Zn3SSe2 [I-4m2], under uniaxial strain of -1% in the [001] direction / GGA-PBE / calculated energy band gap: 1.58 eV
ordered W0.5Mo0.5S2 [P-3m1] / SevenNet-0+D3(BJ) (machine-learned potential) / volume per atom: 17.2 Å^3/atom
ordered Cd0.5Hg0.5S [Cm], under uniaxial strain of -1% in the [100] direction / GGA-PBEsol / strain energy per atom: 0.411 meV/atom / longitudinal stress in uniaxial tension (+) or compression (−): -0.471 GPa
MgZn5O6 [R3], +2% biaxial strain parallel to (0001) / PBE+D3(BJ) / calculated energy band gap: 1.13 eV
CdHgZnTe3 [P3m1] / GGA-PBE / K_0: 36 GPa
NiCu2Sn [P-6m2], fixed AgCu2Sn cell / rSCAN / density of states within about 0.2 eV of the Fermi energy: 0.643 states/eV per atom / ⟨v_F⟩: 5.336 10⁵ m/s
Ga2SSe2 [P3m1], pressure: 3 GPa / HSE / calculated energy band gap: 0.00 eV
TiSi2-type TiGe2, under uniaxial strain of +0.75% in the [010] direction / MACE-MPA-0 (machine-learned potential) / volume per atom: 16.1 Å^3/atom [experimental value: unstrained TiGe2 (Fddd): volume = 15.97 Å³/atom (diffraction)]
BaTiTe2H2 [Pmm2] / HSE03 / calculated E_g (direct): 0.534 eV
Ru3Al4 [Cm] / GGA-PBEsol / calculated density: 6.708 g/cm³ / mean distance to the closest neighbouring atom: 2.505 Å / unit-cell parameter a: 9.059 Å / b-axis lattice constant: 2.874 Å / length of lattice vector c: 7.834 Å / lattice angle β of the conventional cell: 93.62 °
CrMoO6 [P4/mmm] / CHGNet 0.3.0 (machine-learned potential) / C44: 35.65 GPa / Poisson's ratio (Hill): 0.291 / v_L (polycrystal): 8.041 km/s / polycrystalline transverse sound velocity: 4.363 km/s / Debye temperature Θ_D from the average sound velocity: 614.3 K
Na4RuPtSb4 [C2/m], under uniaxial strain of +0.75% in the [010] direction / MACE-MPA-0 (machine-learned potential) / strain energy per atom: 0.178 meV/atom / longitudinal stress in uniaxial tension (+) or compression (−): 0.297 GPa
Mg2ZnHgSTe3 [Pmm2] / GLLB-SC / hole effective mass (harmonic mean over directions): 0.572 m₀
α-SnSe / GW (G₀W₀@PBE) / calculated E_g (direct): 0.919 eV [experimental value: smallest direct gap = 1.07 eV (orthorhombic (GeS-type, Pnma), single crystal, 20 K, photoreflectance)]
TaFeAl10 [P312] / PET-OMat-S (machine-learned potential) / K_0: 111 GPa
WMoS2Se2 [P3m1], -1.5% biaxial strain parallel to (0001) / PBE+D3(BJ) (remark: without LO-TO splitting) / highest-frequency Γ mode without LO–TO splitting: 443 cm^-1
Ge4SSe2Te [Pm], [001] axis strained by +4.5%, remaining dimensions unchanged / GGA-PBEsol / calculated E_g (direct): 0.661 eV
GaSb2P2As [P3m1] / GGA-PBE (remark: doubtful: it relaxed to a cell whose proportions differ from the given one's by over 8%) / volume per atom: 30.6 Å^3/atom
CrTaC2 [P4/mmm], fixed VTaC2 cell / GGA-PBE / magnetic moment per atom: 0.56 Bohr magnetons per atom
FePb2TaO6 [Fm-3m] / GGA-PBE (remark: not the ground state) / volume per atom: 13.2 Å^3/atom
Pb2LaTaO6 [Pmm2] / rVV10 (remark: doubtful) / hole effective mass (harmonic mean over directions): 1.185 m₀
ordered Hg0.5Cd0.5Se [P3m1] / GGA-PBE / calculated density: 6.468 g/cm³ / mean distance to the closest neighbouring atom: 2.692 Å / unit-cell parameter a: 4.405 Å / length of lattice vector c: 7.193 Å / ⟨d⟩ from the Cd site to its 4 NNs: 2.687 Å
CdS [P63/mmc] / DFT-LDA / volume per atom: 19.8 Å^3/atom [experimental value: CdS (F-43m): volume = 24.81 Å³/atom (diffraction)]
TiSnSe4 [P3m1], +2% biaxial strain parallel to (0001) / PET-MAD-S 1.6+D3(BJ) (machine-learned potential) / strain energy per atom: 8.155 meV/atom / mean in-plane stress (negative in compression): 2.553 GPa